First-principles data

Compound, Space group, Case, experimental value, Functional, Remark, Result
GeAlSbSe, "P3m1, No. 156", -, -, SevenNet-l3i5+D3(BJ) (machine-learned potential), -, bulk modulus 16 GPa
Ti2GaN, R-3m, -, Ti2GaN (MAX 211): bulk modulus = 189 GPa (anvil cell compression), DFT-PBEsol, -, bulk modulus 167 GPa
GaSb, -, -, formation enthalpy = -41.9 kJ/mol, DFT (r2SCAN), -, formation energy -0.23 eV per atom
Ti2C, "Fd-3m, No. 227", -, -, PET-OMAD-S (machine-learned potential), without LO-TO splitting, highest zone-center phonon 710 cm⁻¹
BaTa2O6, "P-31m, No. 162", "+3% equibiaxial strain in (11-20), other strain components zero", "unstrained BaTa2O6 (tetragonal, P4/mbm): band gap = 3.8 eV", DFT-PBEsol, -, theoretical smallest direct gap 4.268 eV
VAu, "P4/nmm, No. 129", -, -, DFT-PBEsol, -, elastic constant C12 192.9 GPa; elastic constant C13 170.5 GPa; elastic constant C33 233.4 GPa; elastic constant C44 63.85 GPa; largest spin moment on one atom 0.364 μB; Poisson's ratio (Hill average) 0.395
Tl2PbGeBr6, R3, -, -, hybrid DFT (HSE06), -, theoretical band gap 2.86 eV
Au2Zn, "Cmc21, No. 36", -, -, DFT (r2SCAN), -, electron-phonon coupling constant λ 0.451; electrons' mean free path at 300 K 11.75 nm
Sc6O, "P-31m, No. 162", uniaxial strain ε = -4.5% along [0001], -, DFT (r2SCAN), -, theoretical band gap 0.00 eV
anti-ThCr2Si2-type Gd2BiO2, -, biaxially strained by +2% in the (001) plane, -, CHGNet 0.3.0 (machine-learned potential), -, "energy relative to the unstrained cell 6.653 meV/atom; mean in-plane stress, positive in tension 2.391 GPa"
MgVI4, R-3m, +2.4% uniaxial strain along [11-20], -, HSE06+D3(BJ), -, lowest optical phonon at the zone centre (negative if imaginary) 20.95 cm⁻¹
CuAu-ordered GaAlN2, "P-4m2, No. 115", strained +1.12% in shear between [100] and [001], -, TASK, -, theoretical band gap 4.15 eV
CsKBi2O4, "C2, No. 5", -, -, DFT-PBEsol, -, electron effective mass 0.70 electron masses
LaRhP, P-6m2, -, "LaRhP (I41md): band gap = 0 eV (a metal, no gap)", HSE03+SOC, -, theoretical band gap 0.00 eV
ZnS, "R3m, No. 160", biaxially strained by +1.5% in the (0001) plane, -, DFT (r2SCAN), -, "energy relative to the unstrained cell 4.329 meV/atom; mean in-plane stress, positive in tension 2.313 GPa"
Cs2HfF6, "P-3m1, No. 164", -, volume = 19.65 Å³/atom (diffraction), DFT-PBEsol, -, volume 19.3 Å³ per atom
Co2TaSi2, "I4/mmm, No. 139", -, -, PBEsol+DMFT, -, largest lasting moment of a d shell in the paramagnet 0.108 μB; largest instantaneous moment of a d shell 1.335 μB; mass enhancement of the quasiparticles 1.211
CsRbPdH4, Pmmm, -, -, N12, -, lowest optical phonon at the zone centre (negative if imaginary) 38.96 cm⁻¹; mean electronic relative permittivity 2.992; long-wavelength refractive index (mean over directions) 1.730
K3RbI4, "Cmmm, No. 65", -, -, DFT (LDA), doubtful: it includes the strain energy of another functional's geometry, formation energy -1.75 eV per atom
Hf3C2N, "I4/mmm, No. 139", -, -, DFT-PBEsol, -, density of states within about 0.2 eV of the Fermi level 0.196 states/eV per atom; shear modulus (Hill average) 205.6 GPa; Young's modulus (Hill average) 491.4 GPa; elastic constant C11 530.4 GPa; elastic constant C12 163.4 GPa; elastic constant C13 110.8 GPa
SiSSe, "Ima2, No. 46", -, -, DFT (LDA), doubtful: it relaxed to a cell whose proportions differ from the given one's by over 8%, lowest optical phonon at the zone centre (negative if imaginary) 61.65 cm⁻¹
InOCl, "Pmmn, No. 59", -, density = 4.64 g/cm³, r²SCAN+D3(BJ), -, density 4.736 g/cm³; mean distance to the nearest neighbour 2.265 Å; lattice constant a 3.539 Å; lattice constant b 4.089 Å; lattice constant c 8.056 Å; mean distance from the In site to its 4 nearest neighbours 2.188 Å
CsK3AuCl3, Pm-3m, -, -, BEEF-vdW, -, bulk modulus 13 GPa
Na2MoBr6, "R-3, No. 148", -, -, r²SCAN+rVV10, -, volume 28.3 Å³ per atom
In5AsP2SO2, "Pmm2, No. 25", -, -, DFT (r2SCAN), doubtful: the cell and its end members may not have kept one structure, energy of mixing from In5As3SO2 and In5P3SO2 in the Pmm2 structure 1.428 meV/atom
Ni4InSb, "C2/m, No. 12", in the unit cell of Ni4AgSb, -, AM05, -, theoretical band gap 0.00 eV
Rb2CdF2I2, I4/mmm, -0.5% biaxial strain in the (001) plane, -, DFT-PBEsol, -, volume 27.8 Å³ per atom
BaMgAs2, "P-6m2, No. 187", -, -, DFT (r2SCAN), -, volume 28.2 Å³ per atom
Zr4Te7Se, "P3m1, No. 156", -, -, DFT (LDA), doubtful: it includes the strain energy of another functional's geometry, energy of mixing from ZrTe2 and ZrSe2 in the P-3m1 structure 5.085 meV/atom
AlNiPt2, P4/mmm, -, -, DFT (r2SCAN), -, lattice constant a 2.750 Å; lattice constant c 3.580 Å; density 14.59 g/cm³; mean distance to the nearest neighbour 2.643 Å; mean distance from Ni to its 12 nearest neighbours 2.679 Å; mean distance from Al to its 12 nearest neighbours 2.679 Å
Nb2VCuAu, I4mm, -, -, WC, -, density of states within about 0.4 eV of the Fermi level 0.715 states/eV per atom
TiVC, "P4/nmm, No. 129", -, -, MACE-MPA-0 (machine-learned potential), -, elastic constant C44 130.2 GPa; Poisson's ratio (Hill average) 0.254; longitudinal speed of sound in a polycrystal 8.939 km/s; transverse speed of sound in a polycrystal 5.130 km/s; elastic Debye temperature 750.6 K